Computed values

We ran MACE-MPA-0 (machine-learned potential) on a two-dimensional crystal of Hf2ReS3Se3 and found that its enthalpy of formation is -0.93 eV atom⁻¹. When K2HfF6 [C2/c] is calculated with DFT-PBEsol, the enthalpy of formation is -3.43 eV atom⁻¹. We ran MACE-MPA-0+D3(BJ) (machine-learned potential) on a two-dimensional crystal of SnPt2S3Se3 [Cm] (number of layers: 1) and found that its enthalpy of formation is -0.30 eV atom⁻¹. When MoSeTe [Pm] is calculated with optB88-vdW, the enthalpy of formation is -0.37 eV atom⁻¹. When ordered Cd0.5Zn0.5Cl2 [C2/m] is calculated with PBE+D3(BJ), the enthalpy of formation is -1.18 eV atom⁻¹. We ran rev-vdW-DF2 on ordered Ta0.5Nb0.5WSe1.5S2.5 [Pm] (remark: doubtful: it includes the strain energy of another functional's geometry) and found that its enthalpy of formation is -0.93 eV atom⁻¹. When TaNb2C3 [I4/mmm] is calculated with DFT-PBE, the enthalpy of formation is -0.63 eV atom⁻¹. When ordered AlAs0.5Sb0.5 [R3m] is calculated with DFT-PBEsol (remark: doubtful: it includes the strain energy of another functional's geometry), the enthalpy of formation is -0.24 eV atom⁻¹. When Ti5AlI2 [I4/mmm] is calculated with optB88-vdW (remark: doubtful: it includes the strain energy of another functional's geometry), the enthalpy of formation is -0.46 eV atom⁻¹. We ran PET-OMat-S (machine-learned potential) on LiFe6Si2Ge2 [R3m] and found that its enthalpy of formation is -0.23 eV atom⁻¹. We ran SevenNet-l3i5 (machine-learned potential) on TiGeSi [C2/c] and found that its enthalpy of formation is -0.50 eV atom⁻¹. When α-Si3N4 [P31c] is calculated with vdW-DF2 (remark: doubtful: it includes the strain energy of another functional's geometry), the enthalpy of formation is -1.15 eV atom⁻¹. In the lab, Si3N4 (P31c) shows a formation enthalpy of -850.9 kJ/mol (α). We ran MACE-MPA-0 (machine-learned potential) on GaAlAs2 [Pmc21] and found that its enthalpy of formation is -0.42 eV atom⁻¹. When YScTaNbO8 [P2] is calculated with DFT-PBEsol, the enthalpy of formation is -3.27 eV atom⁻¹. When Zn7Hg2S3Te6 [Cm] is calculated with rSCAN (remark: doubtful: it includes the strain energy of another functional's geometry), the enthalpy of formation is -0.52 eV atom⁻¹. We ran DFT-r2SCAN on LaNiGa2 [Cmmm] (remark: doubtful: it includes the strain energy of another functional's geometry) and found that its enthalpy of formation is -0.67 eV atom⁻¹. We ran DFT-PBE on ordered Ta1.5Nb1.5C2N [Pm] and found that its enthalpy of formation is -0.52 eV atom⁻¹. When Ta3WMo2 [Amm2] is calculated with DFT-PBEsol, the enthalpy of formation is -0.09 eV atom⁻¹. We ran DFT-r2SCAN on AuPdZn2 [Fm-3m] and found that its enthalpy of formation is -0.41 eV atom⁻¹. When PdTaNbS6 [Cm] is calculated with r2SCAN+D3(BJ), the enthalpy of formation is -1.04 eV atom⁻¹. We ran rSCAN on rock-salt ScP [Fm-3m] (remark: doubtful: it includes the strain energy of another functional's geometry) and found that its enthalpy of formation is -1.72 eV atom⁻¹. In experiments on it, the formation enthalpy is -343 kJ/mol (298 K, Knudsen effusion at 1767-2209 K). We ran DFT-PBE on ordered Al0.5Ga0.5P [Cm] (remark: doubtful: it includes the strain energy of another functional's geometry) and found that its enthalpy of formation is -0.53 eV atom⁻¹. When ordered Sn1.5Ge1.5N4 [P-6] is calculated with SevenNet-l3i5 (machine-learned potential), the enthalpy of formation is 0.12 eV atom⁻¹. We ran PW91 on AlAs (remark: doubtful: it includes the strain energy of another functional's geometry) and found that its enthalpy of formation is -0.53 eV atom⁻¹. Experiment gives it a formation enthalpy of -120 kJ/mol, or -0.61 eV/atom (298 K, thermochemical tables).